First-principles data

formula & space group & system & measured & method & remark & result \\
\hline
tetragonal AgPt & P4/nmm & fixed RuPt cell & - & GGA-PBEsol & - & density of electronic states g(E) within roughly 0.2 eV on either side of the Fermi level 0.782 states/eV per atom; avg. Fermi velocity v$_F$ 4.519 10⁵ m/s \\
fcc Ca & Fm$\bar{3}$m & - & shear modulus = 7.85 GPa (fcc (A1)), Young's modulus = 20.7 GPa, C11 = 27.8 GPa (inelastic neutron scattering), C12 = 18.2 GPa & r2SCAN meta-GGA & - & density of electronic states g(E) within roughly 0.2 eV on either side of the Fermi level 1.200 states/eV per atom; avg. Fermi velocity v$_F$ 4.622 10⁵ m/s; polycrystalline shear modulus in the Voigt-Reuss-Hill approximation 8.93 GPa; aggregate Young's modulus Y (VRH) 22.98 GPa; C11 22.41 GPa; C12 15.71 GPa \\
tetragonal SrIn$_4$ & I4/mmm & fixed KIn$_4$ cell & - & BEEF-vdW & - & density of electronic states g(E) within roughly 0.2 eV on either side of the Fermi level 0.366 states/eV per atom \\
triclinic ordered In$_{0.5}$Al$_{0.5}$Se & P$\bar{1}$ & fixed InAlS$_2$ cell & - & WC & - & density of electronic states g(E) within roughly 0.2 eV on either side of the Fermi level 0.060 states/eV per atom \\
tetragonal Ta$_2$W$_2$Ir & I4/mmm & - & - & r2SCAN meta-GGA & - & density of electronic states g(E) within roughly 0.2 eV on either side of the Fermi level 0.724 states/eV per atom \\
hexagonal MgPd$_2$In$_3$ & P6/mmm & - & - & WC & - & density of electronic states g(E) within roughly 0.2 eV on either side of the Fermi level 0.372 states/eV per atom \\
trigonal SrZrAg$_2$Zn$_2$ & P$\bar{3}$m1 & - & - & HSE06 hybrid DFT & - & density of electronic states g(E) within roughly 0.2 eV on either side of the Fermi level 0.583 states/eV per atom \\
cubic NbAl$_3$ & Pm$\bar{3}$m & - & - & vdW-DF3-opt2 & - & density of electronic states g(E) within roughly 0.2 eV on either side of the Fermi level 0.560 states/eV per atom; avg. Fermi velocity v$_F$ 5.251 10⁵ m/s \\
hexagonal Al$_7$Sb & P$\bar{6}$m2 & - & - & GGA-PBEsol & - & density of electronic states g(E) within roughly 0.2 eV on either side of the Fermi level 0.494 states/eV per atom \\
cubic TiMo$_2$Pt & F$\bar{4}$3m & - & - & HSE06 hybrid DFT & - & density of electronic states g(E) within roughly 0.2 eV on either side of the Fermi level 1.193 states/eV per atom; avg. Fermi velocity v$_F$ 2.778 10⁵ m/s \\
rock-salt CdSe & - & - & - & r2SCAN meta-GGA & doubtful: the average over energy may be far from the value at the Fermi level itself, and can even change the other way & density of electronic states g(E) within roughly 0.2 eV on either side of the Fermi level 0.174 states/eV per atom; avg. Fermi velocity v$_F$ 3.138 10⁵ m/s \\
tetragonal TiAu$_2$ & I4/mmm & (100) biaxial strain, ε = +2.4% & - & r2SCAN meta-GGA & - & density of electronic states g(E) within roughly 0.2 eV on either side of the Fermi level 0.436 states/eV per atom; avg. Fermi velocity v$_F$ 3.570 10⁵ m/s; spin polarization around the Fermi energy 37.55 %; largest local magnetic moment (spin contribution) 0.525 Bohr magnetons; strain energy E$_s$ 5.872 meV/atom; average in-plane normal stress (+ tensile, − compressive) 2.111 GPa \\
tetragonal CoPtSi$_4$ & P4/mmm & 12 GPa & - & BEEF-vdW & - & density of electronic states g(E) within roughly 0.2 eV on either side of the Fermi level 0.207 states/eV per atom \\
Hf2Zr3In & P4/mmm & - & - & r2SCAN meta-GGA & - & density of electronic states g(E) within roughly 0.2 eV on either side of the Fermi level 1.148 states/eV per atom; directionally averaged bare plasma frequency 4.155 eV; basal-plane Drude plasma energy ħω_p 4.474 eV; unscreened plasma frequency along c 3.428 eV; ⟨ρλ⟩ (orientational average) 11.51 10⁻¹⁶ Ω m²; ρλ perpendicular to the c-axis 9.471 10⁻¹⁶ Ω m² \\
Ti6O & P-31m & - & - & vdW-DF-C09 & - & density of electronic states g(E) within roughly 0.2 eV on either side of the Fermi level 0.728 states/eV per atom \\
cubic FeCoAl$_2$ & Fm$\bar{3}$m & - & - & BEEF-vdW & - & density of electronic states g(E) within roughly 0.2 eV on either side of the Fermi level 0.900 states/eV per atom; avg. Fermi velocity v$_F$ 2.964 10⁵ m/s \\